ScNbW4 in #216 by PET-OMAD-S (machine-learned potential) -> longitudinal sound speed in the polycrystalline material 4.922 km/s, transverse sound velocity v_t of the polycrystalline aggregate 2.530 km/s, elastic-constant Debye temperature T_D 324.9 K
Ba3CaSe4 in #123 by r²SCAN+D3(BJ)-ATM -> ΔE_f -2.3 eV atom⁻¹
BaCaHgSb2 in Cmc21 by LDA (remark: doubtful: it includes the strain energy of another functional's geometry) -> ΔE_f -0.9 eV atom⁻¹
MnIrRhSn in #47 by MS-B86bl (remark: not the ground state) -> DOS near E_F (about ±0.2 eV) 0.488 states/eV per atom, average Fermi velocity 3.529 10⁵ m/s, spin polarization near E_F 22.79 %, maximum local spin moment 3.934 Bohr magnetons
Ba2MgZnGe2 in P-4m2 by r2SCAN -> cell volume per atom 27 Å³/atom
Ag2ZnGeS3Se in #8 by HSE06 -> ΔE_f -0.5 eV atom⁻¹
PtAgCu3 in #160, cell parameters taken from NiAgCu3 by PBEsol -> DOS near E_F (about ±0.2 eV) 0.309 states/eV per atom
AuAsO2 in #11 by M06-2X -> calculated energy band gap 5.4 eV
InAl5P3N3 in #156 by PBEsol -> cell volume per atom 16 Å³/atom
Mo2NbSi2 in #127 by HSE12 -> calculated energy band gap 0.0 eV
CaSnSSe in #25 by LDA (remark: without LO-TO splitting) -> highest-frequency Γ mode without LO–TO splitting 212 cm⁻¹
CsLi2ScBr6 in #148 by r2SCAN -> ΔE_f -2.0 eV atom⁻¹
Ti2MoNi in #225 by AM05 -> calculated energy band gap 0.0 eV
2H-WSe2 by HSEsol -> calculated energy band gap 1.4 eV [experiment: band gap 1.2 eV (2H)]
hexagonal VSi2, ε_[11-20] = +1.2%, uniaxial by OFR2 -> cell volume per atom 13 Å³/atom [experiment: unstrained VSi2 (P6422): volume 12.82 Å³/atom (diffraction)]
CoZnI3Br in #1 by LDA -> calculated energy band gap 0.3 eV